First-principles data

LaZrRh [P4/nmm] by r²SCAN+D4 -> V/N 24.5 Å3/atom
ScTi$_{3}$As$_{2}$ [I4mm] by r²SCAN+rVV10 -> V/N 16.7 Å3/atom
BaIrIn4 [Pmma] by DFT (r2SCAN) -> V/N 25.6 Å3/atom; vs measured: volume = 25.03 Å³/atom (273 K, diffraction)
Fe$_{3}$GeTe$_{2}$ [P6$_{3}$/mmc] by DFT (r2SCAN) -> V/N 20.3 Å3/atom
TiMoNi$_{6}$ [Pmm2] by DFT (r2SCAN) -> V/N 11.5 Å3/atom
Bi$_{2}$O$_{3}$ [Pccn] by hybrid DFT (HSE06) -> V/N 19.2 Å3/atom; vs measured: volume = 17.62 Å³/atom (293 K, diffraction)
YTeSe [C2/m] by r²SCAN+rVV10 -> V/N 30.7 Å3/atom
Sc5O7 [C2/m] by DFT (r2SCAN) -> V/N 12.3 Å3/atom
C11b TaNi$_{2}$ by DFT (r2SCAN) -> V/N 12.9 Å3/atom; vs measured: volume = 13.11 Å³/atom (diffraction)
wurtz-kesterite Li$_{2}$ZnSnS$_{4}$ by DFT (r2SCAN) -> V/N 21.4 Å3/atom
ScInTe3 [R3m] by r²SCAN+rVV10 -> V/N 30.9 Å3/atom
BaAg$_{2}$SiS$_{4}$ [I222] by DFT (r2SCAN) -> V/N 23.2 Å3/atom
Cr$_{2}$TiS$_{4}$ [C2/m] by DFT (r2SCAN) -> V/N 17.5 Å3/atom
Na6CdCl8 [Fm-3m] by hybrid DFT (HSE06) -> V/N 24.2 Å3/atom
Ca$_{2}$Cu$_{3}$AlGe$_{4}$ [C222] by DFT (r2SCAN) -> V/N 17.8 Å3/atom
InNb$_{3}$N$_{4}$ [Pm$\bar{3}$m] by DFT (r2SCAN) -> V/N 11.3 Å3/atom
ScTi [Pbcm] by DFT (r2SCAN) -> V/N 21.5 Å3/atom
Zr$_{3}$N$_{4}$ [Pnma] by DFT (r2SCAN) -> V/N 11.8 Å3/atom; vs measured: Zr3N4 (I-43d): volume = 10.94 Å³/atom (diffraction)
SmThN$_{2}$ [R$\bar{3}$m] by DFT-PBEsol -> V/N 16.4 Å3/atom
NaAsS$_{2}$ [P2$_{1}$/c] by r²SCAN+rVV10 -> V/N 22.6 Å3/atom; vs measured: volume = 23.00 Å³/atom (diffraction)
LuMoO4 [P-1] by r²SCAN+rVV10 -> V/N 12.4 Å3/atom
SrMg2Ga2N4 [Cm] by r²SCAN+rVV10 -> V/N 12.7 Å3/atom
InCr$_{4}$Se$_{8}$ [F$\bar{4}$3m] by DFT (r2SCAN) -> V/N 22.9 Å3/atom
Zr$_{6}$O$_{2}$N [Pnnm] by DFT (r2SCAN) -> V/N 16.0 Å3/atom
CuBSeS [Cc] by r²SCAN+rVV10 -> V/N 15.3 Å3/atom
Bi$_{2}$FeS$_{4}$ [Pnma] by DFT (r2SCAN) -> V/N 22.9 Å3/atom
Pr$_{3}$Nb$_{2}$N$_{6}$ [I4/mmm] by DFT (r2SCAN) -> V/N 14.9 Å3/atom
Sr2Au3Zn2 [Cmcm] by DFT (r2SCAN) -> V/N 23.2 Å3/atom
Mg2Zn3Te5 [C2] by DFT (r2SCAN) -> V/N 30.6 Å3/atom
K$_{3}$Se$_{5}$ [P1] by DFT (r2SCAN) -> V/N 33.3 Å3/atom
MnFeCo6 [Amm2] by DFT (r2SCAN) -> V/N 11.4 Å3/atom
Dy$_{5}$Hg$_{2}$Bi [I4/mcm] by DFT (r2SCAN) -> V/N 27.8 Å3/atom